First-principles data

[SCAN] Ta2S5 (Cmmm, orthorhombic) (remark: doubtful: it includes the strain energy of another functional's geometry): formation energy per atom = -0.70 eV/atom
[r2SCAN+D3(BJ)] GeSSe (Ima2, orthorhombic): me* = 0.58 m_e
[r2SCAN meta-GGA] NiCo4WNb2 (Pmmm, orthorhombic): calculated band gap = 0.00 eV
[DFT (PBEsol)] HgCdMg2Te4 (I-4, tetragonal), (001) biaxial strain, ε = -1.5%: me* = 0.11 m_e
[DFT (PBEsol)] NbCrCN (P4/mmm, tetragonal), (001) biaxial strain, ε = +0.8%: magnetic moment = 0.00 μ_B/atom
[DFT (PBEsol)] ordered Si0.5Sn0.5 (I-4, tetragonal), (001) biaxial strain, ε = +0.8%: volume = 26.8 A^3/atom
[HSE06 hybrid DFT] LiBSe2 (I-42d, tetragonal): formation energy per atom = -0.66 eV/atom
[DFT (PBEsol)] Ru5Si3 (Cmmm, orthorhombic): calculated band gap = 0.00 eV
[vdW-DF3-opt1] NaCl-type HgS: bulk modulus = 79 GPa [experimental value: HgS (P3221): bulk modulus = 19.4 GPa (powder, high-pressure X-ray diffraction to 20 GPa)]
[r2SCAN meta-GGA] Cr4NiGaC2 (P-6m2), +0.75% uniaxial strain along [11-20]: length of lattice vector a = 2.827 Å, lattice constant c = 12.21 Å, crystallographic density Dx = 7.050 g/cm3, mean NN distance = 2.101 Å, smallest first-neighbour distance of nickel = 2.530 Å, longest Ni bond length in the first coordination shell = 2.846 Å
[rev-vdW-DF2] demicheleite-(Cl) (BiSCl): directional harmonic mean hole mass ⟨1/mh*⟩⁻¹ = 0.748 m_e
[DFT (PBEsol)] BiYSr2O2Te3 (Cm, monoclinic), ε_biax = +2.4% in the (001) plane, all other strains zero: calculated band gap = 1.82 eV
[PET-OMat-S (machine-learned potential)] NiCo4 (Immm, orthorhombic), (100) biaxial strain, ε = +1.6%: volume = 11.1 A^3/atom
[DFT (PBEsol)] In4Ag5Ni (C2/m, monoclinic): lowest zone-centre optic mode frequency (negative when imaginary) = 31.35 cm⁻¹
[DFT (PBEsol)] Cr2Se3 (P-31c, trigonal): volume = 19.3 A^3/atom [experimental value: Cr2Se3 (R-3): volume = 19.49 Å³/atom (diffraction)]
[optPBE-vdW] AlNiCl6 (C2/m, monoclinic), (100) biaxial strain, ε = +4.5%: electronic DOS in a window of about ±0.4 eV centered on the Fermi energy = 0.334 states/eV per atom, spin polarization near EF = 79.49 %, largest single-site spin moment (m_max) = 0.688 μ_B
[PET-OMat-S (machine-learned potential)] monoclinic NbAlO4, ε_[010] = -1.6%, uniaxial: volume = 12.1 A^3/atom
[HSE06 hybrid DFT] GaSb2Se (R3m, rhombohedral): electronic DOS in a window of about ±0.2 eV centered on the Fermi energy = 0.340 states/eV per atom, average Fermi velocity = 7.344 10⁵ m/s
[r2SCAN meta-GGA] Cd6S3Se2Te (R3m, rhombohedral): directional harmonic mean hole mass ⟨1/mh*⟩⁻¹ = 0.305 m_e
[MACE-MPA-0 (machine-learned potential)] CdAg8 (I4/mmm, tetragonal): volume = 18.3 A^3/atom
[r2SCAN meta-GGA] HgAu2SiSe4 (I-42m, tetragonal): calculated band gap = 0.00 eV
[DFT (PBEsol)] MgTl2CdF6 (P4/mmm), at 6 GPa: volume = 14.3 A^3/atom
[AM05] CsInSe (P4/nmm): median optical excitation energy = 3.197 eV
[PET-OMat-S (machine-learned potential)] Al4CoMnO8 (F-43m, cubic) (remark: not the ground state): volume = 10.0 A^3/atom
[SOGGA] Mn2FeAl3 (P4/mmm), -1% biaxial strain in the (001) plane: calculated band gap = 0.00 eV
[r2SCAN meta-GGA] MnMg2PN4 (Fmm2, orthorhombic): transverse sound velocity vt of the polycrystalline aggregate = 4.928 km s⁻¹, elastic Debye temperature θD = 732.5 K
[DFT-LDA] HgCrO2 (R-3m, rhombohedral), parallel spin configuration: volume = 12.8 A^3/atom
[MGGAC] Sn3TiSSe7 (Pm, monoclinic) (remark: doubtful: so small a gap may close between the k-points): strong-absorption onset (α = 10 μm⁻¹) = 1.396 eV, 589 nm reflectivity = 27.69 %, refractive index n (λ = 589 nm) = 3.044, optical constant k at λ = 589 nm = 0.697, refractive index n (λ = 193 nm) = 2.231, optical constant k at λ = 193 nm = 2.168
[optB88-vdW] PbGe2SSe2 (P3m1, trigonal): volume = 25.7 A^3/atom
[r2SCAN+D3(BJ)] Bi2CuKO2S2 (P-4m2, tetragonal): calculated lowest direct bandgap = 1.255 eV
[GFN1-xTB (tight binding)] Ti2WS2Se4 (P3m1, trigonal), (0001) biaxial strain, ε = -2% (remark: doubtful: it relaxed to a cell whose proportions differ from the given one's by over 8%): total energy per atom referenced to zero strain = 5.431 meV atom⁻¹, ⟨σ∥⟩ (tension positive) = -2.544 GPa
[HSE06+D3] CS2 (Cmce, orthorhombic), ε_biax = -2.4% in the (001) plane, all other strains zero: calculated band gap = 4.18 eV